First-principles data

Gd3Ag2Al7 (R-3m, no. 166) was studied in PBE+U, where its largest local spin magnetic moment μ_spin equals 7.020 μ_B.
Within DFT-PBE, Pb3S2Se (I4/mmm, no. 139) is found to have a C13 of 15.10 GPa, a C33 of 120.6 GPa, a C44 of 17.68 GPa, a polycrystalline Poisson's ratio ν (Hill average) of 0.263, a longitudinal sound velocity v_l (polycrystalline) of 3.424 km s⁻¹ and a shear sound speed (polycrystalline) of 1.941 km s⁻¹.
Within optB88-vdW, Al2TeSe (R3m) is found to have a heat of formation of -0.60 eV atom⁻¹.
Mg2PCl (P-6m2, no. 187) was studied in DFT-PBEsol, where its modulus of rigidity (Hill average) equals 18.47 GPa and its Young's modulus (Voigt–Reuss–Hill average) equals 49.41 GPa.
Within AM05, AlNbO4 (P-4m2, no. 115) is found to have a computed E_gap of 2.23 eV.
Within DFT-PBE, SnGe3 (P63mc) (+3% uniaxial strain along [0001]) is found to have a density of states within about 0.2 eV of the Fermi energy of 0.081 states/eV per atom, an E_strain of 7.610 meV atom⁻¹ and a uniaxial normal stress (compression negative) of 3.018 GPa.
HgBe3S4 (P3m1, no. 156) was studied in DFT-PBE, where its hole effective mass m_h* harmonically averaged over directions equals 0.694 m_e, its modulus of rigidity (Hill average) equals 43.51 GPa, its Young's modulus (Voigt–Reuss–Hill average) equals 109.7 GPa, its C11 equals 125.2 GPa and its C12 equals 44.65 GPa.
Within DFT-PBEsol, TaNbO5 (Pm, no. 6) ((001) plane strained biaxially by +1.5%) is found to have an average volume per atom of 14.1 Å3/atom.
Within DFT-PBEsol, ordered Sc0.6Al0.2Ga0.2N (Cm, no. 8) is found to have a hole effective mass m_h* harmonically averaged over directions of 0.450 m_e.
Within DFT-r2SCAN, SnSi5Ge6 (Cm, no. 8) is found to have a unit-cell parameter a of 17.39 Å, a b-axis length of 3.983 Å, a lattice parameter c of 7.973 Å, a mass per unit volume of 4.294 g cm⁻³, a mean distance to the closest neighbouring atom of 2.412 Å and a conventional-cell β of 103.3 degrees.
In2Al3NAs4 (R3m, no. 160) was studied in DFT-PBEsol, where its average volume per atom equals 22.2 Å3/atom.
Within PBE+D3(BJ), ordered W0.5Mo0.5S1.5Se0.5 (Cm, no. 8) (under +6.75% shear between [001] and [010]) (remark: without LO-TO splitting) is found to have a highest phonon wavenumber at q = 0 (without LO–TO splitting) of 439 cm-1.
Cs2RbI3 (I4/mmm, no. 139) was studied in DFT-PBE, where its electron effective mass equals 0.36 m_e.
A 2D sheet of ZrSn3S8 (+0.75% in-plane uniaxial strain perpendicular to the shortest lattice vector) was studied in DFT-r2SCAN, where its ionization potential equals 6.95 eV.
α-Ta2C (P-3m1) (-1.2% biaxial strain in the (0001) plane) was studied in DFT-PBE, where its electronic density of states at the Fermi level N(E_F) equals 0.240 states/eV per atom.
Within DFT (LDA), MgCd2Zn3Se6 (P31m) (+2.4% uniaxial strain along [1-100]) is found to have a lattice parameter c of 6.694 Å, a mass per unit volume of 5.273 g cm⁻³, a mean distance to the closest neighbouring atom of 2.455 Å, a minimum first-shell coordination distance d_min of Cd of 2.571 Å, a longest Cd–neighbour distance in the first coordination sphere of 2.598 Å and a strain averaged over the two transverse directions of -0.799 %.
Within PET-MAD-S 1.6 (machine-learned potential), high-temperature clinoenstatite (MgSiO3) (uniaxial strain ε = +2% along [001]) is found to have an E_strain of 2.531 meV atom⁻¹ and a uniaxial normal stress (compression negative) of 3.836 GPa.
Within DFT-PBEsol, Pb3Nb2O8 (C2) is found to have a hole effective mass m_h* harmonically averaged over directions of 1.165 m_e.
Within DFT (LDA), MnCoPt3Ni3 (P-4m2, no. 115) is found to have a unit-cell parameter a of 3.621 Å, a lattice parameter c of 7.366 Å, a mass per unit volume of 15.05 g cm⁻³, a mean distance to the closest neighbouring atom of 2.542 Å, a minimum first-shell coordination distance d_min of Co of 2.560 Å and a longest Co–neighbour distance in the first coordination sphere of 2.639 Å.
Within EAM (force field), γ′-Ni3Al (under 12 GPa pressure) is found to have an average volume per atom of 10.4 Å3/atom.
ordered GaP0.875As0.125 (Cm, no. 8) was studied in DFT-PBE, where its heat of formation equals -0.41 eV atom⁻¹.
Within DFT-PBE, ordered BaZr0.5Ti0.5O3 (Fm-3m, no. 225) (under 10 GPa pressure) is found to have a relative permittivity ε_r (electronic contribution, averaged over directions) of 5.595, a long-wavelength index of refraction (isotropic average) of 2.365 and an optical anisotropy Δn (n_e − n_o) of 0.000.
Within DFT-PBE, L10 PtZn (P4/mmm) (-2.4% biaxial strain in the (001) plane) is found to have an average volume per atom of 14.4 Å3/atom. Experiment gives unstrained PtZn (P4/mmm) a volume of 14.40 Å³/atom (diffraction).
AuIn4 (C2/m, no. 12) (uniaxial strain ε = -1.6% along [010]) was studied in PET-OMat-S (machine-learned potential), where its average volume per atom equals 26.2 Å3/atom.